Simulation summary

Task: estimate the HSE06 hybrid DFT result for Al2Se3 (space group Cc).
Answer: magnetic moment 0.00 μB/atom

Q: What does r2SCAN+rVV10 give for GdRb3Cl6 (space group R-3c) (remark: the magnetic order is undecided)?
A: The magnetic moment is 0.70 μB/atom.

Q: What does r2SCAN+U give for Hg2WO4 (space group C2/c)?
A: The magnetic moment is 0.00 μB/atom.

Q: What does r2SCAN meta-GGA give for SnHg2CuPd4 (space group Cmmm)?
A: The magnetic moment is 0.00 μB/atom.

Q: What does r2SCAN meta-GGA give for KNaFeO5P (space group Ama2)?
A: The magnetic moment is 0.00 μB/atom.

Q: What does r2SCAN+U give for AuNiF6 (space group P-1)?
A: The magnetic moment is 0.12 μB/atom.

Task: estimate the r2SCAN meta-GGA result for Hf3Ni4Sb4 (space group P-43m).
Answer: magnetic moment 0.00 μB/atom

Q: What does r2SCAN meta-GGA give for Pd4NiKAs3 (space group Cmcm)?
A: The magnetic moment is 0.00 μB/atom.

Task: estimate the r2SCAN meta-GGA result for CuScSi (space group P63mc).
Answer: magnetic moment 0.00 μB/atom

Task: estimate the r2SCAN meta-GGA result for V5OsGe2 (space group P-4m2).
Answer: magnetic moment 0.00 μB/atom

Q: What does r2SCAN meta-GGA give for AgHfBS4 (space group Cmcm)?
A: The magnetic moment is 0.00 μB/atom.

Task: estimate the r2SCAN+rVV10 result for ZnI2O6 (space group P21).
Answer: magnetic moment 0.00 μB/atom

Q: What does r2SCAN meta-GGA give for Ni14Hf6Si9 (space group Fm-3m)?
A: The magnetic moment is 0.00 μB/atom.

Task: estimate the r2SCAN+rVV10 result for stibnite Sb2S3.
Answer: magnetic moment 0.00 μB/atom

Task: estimate the r2SCAN+U result for beta-CrPO4.
Answer: magnetic moment 0.00 μB/atom

Q: What does r2SCANh give for Cu3BS3 (space group Cmc21)?
A: The magnetic moment is 0.00 μB/atom.

Q: What does r2SCAN meta-GGA give for Al2Pt3Ti3 (space group P63/mcm)?
A: The magnetic moment is 0.00 μB/atom.

Task: estimate the HSE06 hybrid DFT result for Li7N2F (space group Cm).
Answer: magnetic moment 0.00 μB/atom

Q: What does r2SCAN meta-GGA give for Gd2Si2B (space group Cmcm) (remark: the magnetic order is undecided)?
A: The magnetic moment is 0.00 μB/atom.

Task: estimate the r2SCAN meta-GGA result for Gd3GaN (space group Pm-3m).
Answer: magnetic moment 4.37 μB/atom

Task: estimate the r2SCAN+rVV10 result for Ni4Fe3V (space group Fmmm).
Answer: magnetic moment 1.12 μB/atom

Q: What does r2SCAN meta-GGA give for HoNa2Si2 (space group I4/mmm) (remark: 4f moments left out)?
A: The magnetic moment is 0.00 μB/atom.

Task: estimate the r2SCAN+rVV10 result for NbTe2 (space group R-3m).
Answer: magnetic moment 0.05 μB/atom

Task: estimate the DFT (PBE) result for PtEuGe3 (space group I4mm).
Answer: magnetic moment 0.00 μB/atom
Experiment gives it a saturation moment per atom of 1.3 μB (BaNiSn3-type tetragonal, single crystal, in a saturating field, 1.85 K, magnetisation).